DFT results

TiIrAuCu (Pmmm) | r2SCAN+D3(BJ) | mean atomic volume: 14.3 A^3/atom
L21 NbRu2Al, [001] axis strained uniaxially by +1.6% | WC | density of electronic states g(E) within roughly 0.2 eV on either side of the Fermi level: 0.076 states/eV per atom
W4ZnGeC2 (P-6m2) | DFT (PBEsol) | elastic modulus C33: 335.1 GPa | elastic modulus C44: 139.3 GPa | Poisson's ratio (Hill): 0.299 | longitudinal sound velocity vl (polycrystalline): 5.161 km/s | polycrystalline transverse sound velocity: 2.766 km/s | Debye temperature ΘD from the average sound velocity: 390.6 K
aluminum indium gallium arsenide (Al2InGa2As5) (Cm), +1.2% isotropic strain within the (010) plane | HSE06 hybrid DFT (remark: without LO-TO splitting) | maximum zone-center phonon frequency (no LO-TO splitting): 357 cm^-1
C4O6 (P21/c) | rVV10 | heat of formation: -0.80 eV/atom
chalcopyrite-type CuPN2, -2.4% isotropic strain within the (110) plane | PBEsol+U | calculated electronic band gap: 2.30 eV
sodium zinc antimonide (NaZnSb) (F-43m) | r2SCAN meta-GGA | calculated electronic band gap: 0.49 eV
nickel zirconium fluoride (NiZrF6) (Fm-3m) | PET-OMat-S (machine-learned potential) (remark: without LO-TO splitting) | maximum zone-center phonon frequency (no LO-TO splitting): 656 cm^-1
Pt2Au3 intermetallic (R-3m), +2% isotropic strain within the (0001) plane | OFR2 | mean atomic volume: 16.5 A^3/atom
Cs2SiCl5Br (I4mm), keeping the Cs2GeCl5Br lattice | SCAN | calculated minimum direct band gap: 3.327 eV
cesium yttrium cadmium bromide (CsYCdBr6) (P312) | DFT (PBEsol) | static dielectric constant ε0: 7.3
tantalum nitride (Ta4N3) (I4/mmm), [001] axis strained uniaxially by +1.6% | HSE06 hybrid DFT (remark: without LO-TO splitting) | maximum zone-center phonon frequency (no LO-TO splitting): 598 cm^-1
BaSr2NiSi2O8 (P-3m1) | r2SCAN+rVV10 (remark: doubtful) | me*: 4.23 mₑ
HfVGa intermetallic (P4/nmm) | PBEsol+DMFT | max. long-lived d moment (PM state): 0.351 Bohr magnetons | highest instantaneous on-site magnetic moment of the d electrons: 1.922 Bohr magnetons | effective mass enhancement: 1.246
titanium rhodium silicide (TiRhSi) (Pnma) | DFT (PBEsol) | Debye temperature ΘD from the average sound velocity: 513.6 K
rubidium indium molybdate (RbInMo2O8) (P-3m1) | SevenNet-0 (machine-learned potential) | mean atomic volume: 20.2 A^3/atom; vs measured: volume = 18.62 Å³/atom (diffraction)